First-principles data

strained cells' stresses (r²SCAN+rVV10) run on Sn4Te3Se (space group Pm), temperature: 900, bands: hse06, carriers: electrons, doping: 19 finished: AMSET input longitudinal modulus = 49 GPa
r²SCAN+U run on Ir2MoO6 (space group P42/mnm) finished: magnetization M = 0.0 μB/atom
r²SCAN+rVV10 run on (001)-oriented molybdenum triiodide surface (space group Pmmn) finished: surface energy γ = 0.1 J/m^2
r²SCAN run on MgGa5O8 (space group P4332) finished: bulk elastic modulus = 190 GPa
evGW0 from r²SCAN run on Sn3GeO8 (space group Immm) finished: smallest direct gap from eigenvalue self-consistent GW0 = 3.56 eV
r²SCANh run on Sr4Mg3Zn5N8 (space group P3m1) finished: average volume per atom = 14 Å3/atom
HSE run on lithium gallate (space group Pmc21) finished: average volume per atom = 11 Å3/atom [measured: LiGaO2 (Pna21): volume = 10.75 Å³/atom (diffraction)]
Boltzmann equation in r²SCAN+U run on MgNiO2 (space group R-3m), temperature: 300, grain: 20 (remark: without scattering by spins) finished: average lattice thermal conductivity at 300 K from the Boltzmann transport equation with r2SCAN+U = 25.80 W/mK, lattice thermal conductivity along the least conductive direction at 300 K (BTE, r2SCAN+U) = 22.67 W/mK, r2SCAN+U Boltzmann-transport phonon thermal conductivity anisotropy factor (highest/lowest direction) at T = 300 K = 1.21, r2SCAN+U direction-averaged lattice thermal conductivity κL for 20 nm grains at 300 K = 9.7 W/mK
HSE run on CaAs2O6 (space group P63/mcm) finished: computed direct band gap = 5.95 eV
Boltzmann equation in r²SCAN run on Cs6TlGaSb4 (space group P-1) finished: r2SCAN BTE coherent share of κ_lat at 300 K = 48.00 %, anisotropy factor κ_lat(max)/κ_lat(min) at T = 300 K from the BTE with the r2SCAN meta-GGA = 1.56, r2SCAN BTE phonon thermal conductivity κph in the direction of poorest heat conduction at 300 K = 0.14 W/mK, mean relative phonon linewidth at 300 K (BTE, r2SCAN) = 7.80 %, average κL (r2SCAN, 300 K) = 0.18 W/mK
r²SCAN run on VW2Si6 (space group I4/mmm) finished: magnetization M = 0.0 μB/atom
r²SCAN+U run on barium molybdate (space group Pnma) finished: heat of formation = -2.6 eV atom⁻¹ [measured: BaMoO4 (I41/a): formation enthalpy = -373.8 kcal/mol, or -2.702 eV/atom (298 K)]
r²SCAN run on Ti2CuZn (space group Fm-3m) finished: max. atomic moment = 0.62 μB, μ0M = 0.33 T, absolute value of the spin polarization at EF = 15 %, energy change from FM to the most stable non-FM ordering = 7 meV per magnetic atom
derived from AMSET without the carriers' screening of phonons (r²SCAN's bands fitted to HSE06's, with spin-orbit coupling), and from the phonons' Boltzmann equation (r²SCAN) run on LiTiRhSi (space group F-43m), temperature: 900, bands: hse06, carriers: holes, doping: 19 finished: figure of merit zT at 900 K and optimal hole doping, with κl scaled from its 300 K value = 1.07
Boltzmann equation in PET-OMat, on a structure that the potential relaxed and DFT didn't run on NiPtO3 (space group R-3), temperature: 300 (remark: without scattering by spins) finished: κ_lat along the b axis at 300 K from the phonon Boltzmann equation with a machine-learned potential = 23.74 W/mK, lattice thermal conductivity along [001] at 300 K obtained by solving the BTE with MLIP force constants = 14.16 W/mK
r²SCAN run on NbSiSe (space group P4/nmm) finished: hyperbolic bandwidth = 0.24 eV, chroma = 7, L* value = 69, a* (+ red, − green) = 3, b* value = -6, minimum plasma frequency over polarization directions = 1.31 eV